{"compound": "ScHfPt6 intermetallic", "space_group": "Fm-3m", "system": "(100) facet", "method": "DFT (r2SCAN)", "work function [eV]": 4.76}
{"compound": "Ca2RuC18H18Br6", "space_group": "P-3", "method": "r2SCAN+rVV10", "volume [Å³/atom]": 11.8}
{"compound": "Zr9S2 (zirconium sulfide)", "space_group": "P2_1/c", "system": "(10-1) facet", "method": "DFT-PBEsol", "surface energy [J/m2]": 1.78}
{"compound": "WMoN (tungsten molybdenum nitride)", "space_group": "P4/nmm", "method": "DFT (r2SCAN)", "density [g/cm³]": 13.56, "cohesive energy [eV/atom]": 6.41, "states at Fermi level [per eV per atom]": 0.43}
{"compound": "HfO2 (hafnium oxide)", "space_group": "Pbcn", "method": "first-order quasi-harmonic phonons in HSE06 (with r2SCAN's k-mesh correction)", "volume at 300 K with vibrations by HSE06 [Å³ per atom]": 12.36, "share of the positive part of the expansion at 300 K that modes with a negative Grüneisen parameter cancel, by HSE06 [%]": 19, "measured": "HfO2 (P21/c): volume 11.53 Å³/atom (diffraction)"}
{"compound": "HfZrSb (hafnium zirconium antimonide)", "space_group": "Pnma", "system": "(101) facet", "method": "DFT (r2SCAN)", "work function [eV]": 3.78}
{"compound": "Y5Bi3O12 (yttrium bismuth oxide)", "space_group": "I2_13", "method": "DFT (r2SCAN)", "net moment [μB/atom]": 0.00}
{"compound": "KTlY2Hg2Te6", "space_group": "Pmmn", "method": "hybrid DFT (HSE06)", "computed band gap [eV]": 1.74}
{"compound": "Ni5Al6O14 (nickel aluminum oxide)", "space_group": "Cmmm", "method": "DFT (r2SCAN)", "shear modulus [GPa]": 110, "Young's modulus [GPa]": 281}
{"compound": "LiGe (lithium germanide)", "space_group": "P2/m", "method": "DFT (r2SCAN)", "volume [Å³/atom]": 15.6, "measured": "LiGe (I41/a): volume 17.23 Å³/atom (293 K, diffraction)"}
{"compound": "SrLa2Nb2WO12", "space_group": "I4_1/a", "method": "DFT (r2SCAN)", "net moment [μB/atom]": 0.00}
{"compound": "Li4BaSe3 (lithium barium selenide)", "space_group": "R-3m", "method": "r2SCAN+rVV10", "bulk modulus [GPa]": 36}
{"compound": "Sc4N3 (scandium nitride)", "space_group": "I4/mmm", "method": "DFT (r2SCAN)", "volume [Å³/atom]": 13.1}
{"compound": "NiPdS3 (nickel palladium sulfide)", "space_group": "P-1", "method": "r2SCAN+rVV10", "volume [Å³/atom]": 19.4}
{"compound": "LiMgTiF6 (lithium magnesium titanium fluoride)", "space_group": "P312", "method": "hybrid DFT (HSE06)", "computed least direct gap [eV]": 3.37}
{"compound": "RbHgCdF6 (rubidium mercury cadmium fluoride)", "space_group": "F-43m", "method": "r2SCAN, from the Fermi surface", "mean plasma frequency [eV]": 2.70}
{"compound": "AuTiS2 (gold titanium sulfide)", "space_group": "P6_3/mmc", "method": "DFT (r2SCAN)", "density [g/cm³]": 6.79, "cohesive energy [eV/atom]": 4.56, "states at Fermi level [per eV per atom]": 0.372}
{"compound": "Ba2Pt5Hg", "space_group": "P2/m", "system": "(001) surface", "method": "DFT (r2SCAN)", "work function [eV]": 1.79}
{"compound": "Nb2ReB2", "space_group": "P4/mbm", "method": "DFT-PBEsol", "density [g/cm³]": 11.07, "energy above competing phases [meV/atom]": -27, "states at Fermi level [per eV per atom]": 0.36}
{"compound": "Ge3As2Te6", "space_group": "Cm", "method": "rev-vdW-DF2", "density [g/cm³]": 6.19, "measured": "Ge3As2Te6 (trigonal, R-3m): density 6.29 g/cm³ (X-ray density)"}
{"compound": "TiVC2 (titanium vanadium carbide)", "space_group": "I4_1/amd", "system": "spin-orbit: if heavy", "method": "isotropic Eliashberg theory in r2SCAN", "superconducting temperature by isotropic Eliashberg theory in r2SCAN, with any correction for spin-orbit coupling [K]": 4.2}
{"compound": "LaHfTaO6", "space_group": "P312", "method": "r2SCANh", "computed least direct gap [eV]": 5.82, "density [g/cm³]": 7.68}
{"compound": "HgZnSe2", "space_group": "Pna21", "method": "Boltzmann equation in r2SCAN+rVV10", "share of the lattice thermal conductivity that is tunnelling between modes at 300 K by the Boltzmann equation in r2SCAN [%]": 15.61, "ratio of the best direction's lattice thermal conductivity to the worst's at 300 K by the Boltzmann equation in r2SCAN": 1.07, "lattice thermal conductivity in its worst direction at 300 K by the Boltzmann equation in r2SCAN [W/(m K)]": 0.73, "mean width of the phonons, as a share of their frequency, at 300 K by the Boltzmann equation in r2SCAN [%]": 5.29, "mean lattice thermal conductivity in r2SCAN with dispersion forces at 300 K [W/(m K)]": 0.76}
{"compound": "Ga2Ti2O7 (gallium titanium oxide)", "space_group": "C2/m", "method": "hybrid DFT (HSE06)", "computed least direct gap [eV]": 4.19}